* tetragonal FePdAs (P4/nmm, #129): PBEsol net moment 0.32 μB/atom
* tetragonal Hf₂Pt₂Co₂ZnGa (P-4m2, #115), +2.25% uniaxial strain along [110]: r2SCAN density of states within about 0.2 eV of the Fermi level 0.233 states/eV per atom, spin polarisation near the Fermi level 92.58 %, largest spin moment on one atom 1.472 μB
* monoclinic CaTiP₂O₈ (C2/m, #12), +3.6% biaxial strain in the (100) plane: HSE06 theoretical smallest direct gap 4.029 eV, median energy of the optical transitions 11.15 eV
* tetragonal Ta₇Ru (I4/mmm, #139): HISS density of states within about 0.2 eV of the Fermi level 0.648 states/eV per atom
* monoclinic C₅H₅Cl₃Zr (P2₁/m, #11), at 1.5 GPa: r2SCAN+D3(BJ) theoretical band gap 3.55 eV
* monoclinic CH₇P₇O₄ (Pc, #7): r2SCAN+D3(BJ) theoretical smallest direct gap 1.684 eV
* stannite-type CuMn₂InSe₄: PBEsol mean electron mass 0.26 m_e
* monoclinic C₁₈H₁₆S₂ (P2₁/c, #14), at 4.5 GPa: rVV10 mean electron mass 2.25 m_e
* orthorhombic Co₅Ni₃Cu₂ (Amm2, #38): optPBE-vdW density of states within about 0.2 eV of the Fermi level 1.099 states/eV per atom, spin polarisation near the Fermi level -71.52 %, largest spin moment on one atom 1.649 μB
* tetragonal Ba₂TiNbO₆ (P4/mmm, #123): AM05 density of states within about 0.2 eV of the Fermi level 0.202 states/eV per atom
* hexagonal SrHOBr (P6₃mc, #186): LDA theoretical smallest direct gap 4.106 eV
* tetragonal carbon dioxide (P4₂/mnm, #136), at 1.5 GPa: LDA (remark: without LO-TO splitting) top optical phonon 2391 cm-1; vs experiment: CO2 (alpha-CO2 (cubic), Pa-3): highest zone-centre phonon 2344 cm⁻¹ (film, 65 K, infrared transmission spectroscopy)
* orthorhombic ordered Al₀.₆In₀.₄N (Immm, #71): r2SCAN lowest optical phonon at the zone centre (negative if imaginary) -158.0 cm⁻¹
* tetragonal La₂Pt₂CuAuZn₄ (P-4m2, #115), +2.25% uniaxial strain along [110]: mBEEF density of states within about 0.2 eV of the Fermi level 0.537 states/eV per atom
* tetragonal Fe₆GaMg (P4/mmm, #123): r2SCAN energy of formation 0.04 eV/atom
* rhombohedral Cd₇Se₅Te₂ (R3m, #160): GW (G0W0@r2SCAN) theoretical band gap 0.98 eV
* orthorhombic Zr₂TaNi₄Si₄ (Imm2, #44): SOGGA (remark: doubtful: it includes the strain energy of another functional's geometry) energy of formation -0.92 eV/atom
* cubic TiMn₂Ga (Fm-3m, #225): SevenNet-0 (machine-learned potential) bulk modulus 169 GPa
* monoclinic LiSeAsS (Cm, #8), +0.5% biaxial strain in the (100) plane: HSE06 longest distance from S to its first shell of neighbours 2.177 Å
* rhombohedral Co₂Pd₃Ni₂ (R3m, #160): SevenNet-l3i5 (machine-learned potential) lowest optical phonon at the zone centre (negative if imaginary) 46.48 cm⁻¹
* orthorhombic scandium(III) selenide (Immm, #71): HSE03+SOC theoretical smallest direct gap 1.059 eV; vs experiment: Sc2Se3 (Fddd): band gap 2.13 eV
* hexagonal Hf₃Pt₂FeAl₃ (P-62m, #189): r2SCAN (remark: doubtful) density of states within about 0.2 eV of the Fermi level 0.425 states/eV per atom
* trigonal Ir₂CoPdSi₂ (P3m1, #156), -3% biaxial strain in the (0001) plane, other dimensions held: HSE06 density of states within about 0.4 eV of the Fermi level 0.278 states/eV per atom, spin polarisation near the Fermi level -12.15 %, largest spin moment on one atom 2.144 μB
* trigonal InGa₃As₃Sb (P3m1, #156): PET-MAD-S 1.6 (machine-learned potential) energy of formation -0.34 eV/atom